Computed values

PBEsol predicts that Au2CuInPd (space group P3m1) has a bulk modulus of 128 GPa.
PET-OMAD-S (machine-learned potential) predicts that AlInP2 (space group P-4m2) has a lowest optical phonon at the zone centre (negative if imaginary) of 58.11 cm⁻¹.
PBEsol predicts that CHf2Sn MAX phase (space group P6_3/mmc) (remark: without LO-TO splitting) has a top optical phonon of 598 cm⁻¹.
HSE06 predicts that C3CaCd2N6 (space group C2/m) (remark: doubtful: it includes the strain energy of another functional's geometry) has an energy of mixing from CdCN2 and CaCN2 in the R-3m structure of -0.217 meV/atom.
HSE06 predicts that AsB4PSb2 (space group Pmm2) (at 6 GPa) has a lattice constant a of 3.437 Å, a lattice constant b of 3.440 Å, a lattice constant c of 9.785 Å, a density of 5.637 g/cm³, a mean distance to the nearest neighbour of 2.085 Å and a shortest distance from P to its first shell of neighbours of 2.008 Å.
As measured, unstrained LaAlO3 (R-3c) has a thermal conductivity of 9 W/(m K) (295 K). PBEsol gives rhombohedral LAO (space group R-3c) (+1.6% biaxial strain in the (10-10) plane) a lowest optical phonon at the zone centre (negative if imaginary) of 59.79 cm⁻¹, a mean lattice thermal conductivity at 300 K of 8.024 W/(m K) and a mean lattice thermal conductivity at 300 K with a single isotope of each element of 8.030 W/(m K).
AM05 predicts that InNiSn (space group Imma) has a density of states within about 0.2 eV of the Fermi level of 0.476 states/eV per atom.
HSEsol gives KHS (space group P21/m) a volume of 22.4 Å³ per atom.
PET-OMat-S (machine-learned potential) predicts that TiTa2W3N6 (space group P3m1) has a lowest optical phonon at the zone centre (negative if imaginary) of 50.40 cm⁻¹.
HSE06 gives BaCuGe3 (space group I4mm) a bulk modulus of 63 GPa.
LDA predicts that SnTa2Te8W (space group P3m1) has an energy of formation of -0.14 eV per atom.
SevenNet-0 (machine-learned potential) predicts that Sr2NiGe (space group R3m) has a volume of 33.4 Å³ per atom.